## ZrVH4 (space group R-3m)
PBEsol results
Fermi-level density of states: 0.491 states/eV per atom
largest local spin magnetic moment μ_spin: 0.001 Bohr magnetons

## HfTaNb2C4 (space group C2/m), -3% biaxial strain in the (001) plane
PBE results
electronic DOS in a window of about ±0.2 eV centered on the Fermi energy: 0.318 states/eV per atom

## SnSi2Ge3 (space group I-4m2), +1% biaxial strain in the (001) plane
GFN1-xTB (tight binding) results
E_strained − E_unstrained: 1.463 meV/atom
average in-plane stress (σxx + σyy)/2 (tensile > 0): 0.944 GPa

## In3Au5S4 (space group C2/m)
PBE results
theoretical density: 7.759 g/cm3
mean nearest-neighbor separation: 2.494 Å
lattice parameter a: 15.21 Å
lattice constant b: 6.125 Å
lattice constant c: 6.750 Å
conventional unit-cell parameter β: 97.08 °

## PdCoOSe (space group R3m)
PBEsol results
electronic DOS in a window of about ±0.2 eV centered on the Fermi energy: 0.708 states/eV per atom
⟨vF⟩: 1.978 10⁵ m/s

## Ag2AuSn (space group Pmm2)
PBE results
electronic DOS in a window of about ±0.2 eV centered on the Fermi energy: 0.258 states/eV per atom

## Mg2CdZnO4 (space group Pm)
MACE-MPA-0 (machine-learned potential) results
remark: without LO-TO splitting
highest optical phonon frequency at Γ: 542 cm^-1

## NiO (nickel oxide) (space group R-3m)
r²SCAN results
C44: 118.9 GPa
largest local spin magnetic moment μ_spin: 1.556 Bohr magnetons
Hill-averaged Poisson ratio: 0.299
isotropic aggregate VP: 7.173 km/s
shear sound speed (polycrystalline): 3.842 km/s
elastic Debye temperature θD: 613.8 K
measured: ordered moment 2 μB (rhombohedral, for Ni, neutron diffraction), Poisson's ratio 0.278 (trigonal, single crystal, 296 K, Hill average from single-crystal constants, ultrasonic pulse), longitudinal speed of sound 6.58 km/s (trigonal, single crystal, 296 K, Hill average from single-crystal constants, ultrasonic pulse), transverse speed of sound 3.651 km/s (trigonal, single crystal, 296 K, Hill average from single-crystal constants, ultrasonic pulse), Debye temperature 579.2 K (trigonal, single crystal, 296 K, from elastic constants, ultrasonic pulse)

## MgCdZn2O4 (space group Pmm2)
LDA results
incompressibility: 140 GPa

## Bi2O2Se (space group I4/mmm), +0.8% biaxial strain in the (001) plane
PBEsol results
lattice parameter a: 3.905 Å
lattice constant c: 12.08 Å
theoretical density: 9.538 g/cm3
mean nearest-neighbor separation: 2.512 Å
shortest Bi–X distance (X in the first shell): 2.321 Å
distance from Bi to its farthest first-shell neighbor: 2.321 Å
measured: unstrained Bi2O2Se (tetragonal layered, I4/mmm): a = 3.88, c = 12.16 Å

## YScAl4N6 (space group Cm)
mBJ results
theoretical Eg^dir: 3.719 eV

## ordered GaSe0.75S0.25 (space group P3m1), -1% biaxial strain in the (0001) plane
PBE+D3(BJ) results
lattice parameter a: 3.700 Å
lattice constant c: 15.83 Å
theoretical density: 4.847 g/cm3
mean nearest-neighbor separation: 2.437 Å
shortest Ga–X distance (X in the first shell): 2.383 Å
distance from Ga to its farthest first-shell neighbor: 2.462 Å

## Pb2ZrTiO6 (space group Pmm2)
SevenNet-0 (machine-learned potential) results
remark: without LO-TO splitting
highest optical phonon frequency at Γ: 714 cm^-1

## Ba3HfSn2O9 (space group P4/mmm), +1% uniaxial strain along [110]
HSE06@PBE results
theoretical Eg^dir: 3.454 eV

## Bi2Sc2Se3TeS2, ultrathin sheet
PBE results
theoretical bandgap: 1.0 eV

## cubic perovskite cesium cadmium bromide (space group Pm-3m)
PBEsol results
theoretical bandgap: 0.7 eV
measured: CsCdBr3 (P63/mmc): optical gap 4.1 eV (experimental value quoted from earlier work)

## NbW2Si6 (space group Fmmm), -2% uniaxial strain along [001]
PBEsol results
distance from W to its farthest first-shell neighbor: 2.655 Å
strain averaged over the two transverse directions: 0.285 %

## MgZn5O6 (space group P31m), -1.5% biaxial strain in the (0001) plane
optB88-vdW results
CBM effective mass: 0.19 m₀

## Cd2SnS2Se (space group P3m1)
PET-OMAD-S (machine-learned potential) results
mean atomic volume: 26 Å^3/atom

## ordered Hf0.6Ti0.4N (space group R-3m), -2.4% biaxial strain in the (0001) plane, other dimensions held
PBE results
mean nearest-neighbor separation: 2.167 Å
shortest Ti–X distance (X in the first shell): 2.137 Å
distance from Ti to its farthest first-shell neighbor: 2.149 Å

## InBP2 (space group R3m), +3% biaxial strain in the (10-10) plane
LDA results
theoretical bandgap: 0.0 eV

## 3C-silicon carbide (space group F-43m)
PBEsol results
lattice parameter a: 4.359 Å
theoretical density: 3.215 g/cm3
mean nearest-neighbor separation: 1.888 Å
shortest Si–X distance (X in the first shell): 1.888 Å
distance from Si to its farthest first-shell neighbor: 1.888 Å
measured: a = 4.36 Å (3C, 300 K), density 3.21 g/cm³ (β, cubic, theoretical)

## Ag3LiCl2Br2 (space group R-3m), at 1 GPa
PBE results
mean atomic volume: 22 Å^3/atom

## ordered Ge1.5Si1.5N4 (space group Cc), -1% biaxial strain in the (100) plane
GLLB-SC results
theoretical Eg^dir: 5.388 eV

## Au2HfS3 (space group Cc)
PET-OMat-S (machine-learned potential) results
E_form: -0.7 eV per atom

## ordered CsCl0.5Br0.5 (space group P4/mmm), +3.6% biaxial strain in the (001) plane
LDA results
E_strained − E_unstrained: 12.73 meV/atom
average in-plane stress (σxx + σyy)/2 (tensile > 0): 1.602 GPa

## Sn4SSeTe2, ultrathin sheet, on the lattice of Ge4SSeTe2
LDA results
remark: doubtful
E_vac − EF: 4.1 eV

## WTiO4 (space group Cmmm)
PBEsol results
electronic DOS in a window of about ±0.2 eV centered on the Fermi energy: 0.615 states/eV per atom

## Co3NiSi4 (space group R3), +1% biaxial strain in the (11-20) plane
PBEsol results
lattice constant c: 7.726 Å
theoretical density: 6.688 g/cm3
mean nearest-neighbor separation: 2.309 Å
shortest Co–X distance (X in the first shell): 2.294 Å
distance from Co to its farthest first-shell neighbor: 2.758 Å
perpendicular strain ε⊥ along the (11-20) normal: -0.750 %

## La2ScAlO6 (space group P4/mmm)
PBE results
mean atomic volume: 12 Å^3/atom

## BaSrHfTiO6 (space group F-43m)
HSEsol results
theoretical Eg^dir: 3.984 eV

## CdCrSe2 (space group R3m), +1% uniaxial strain along [11-20]
SevenNet-0 (machine-learned potential) results
E_strained − E_unstrained: 0.180 meV/atom
uniaxial stress (tension positive): 0.205 GPa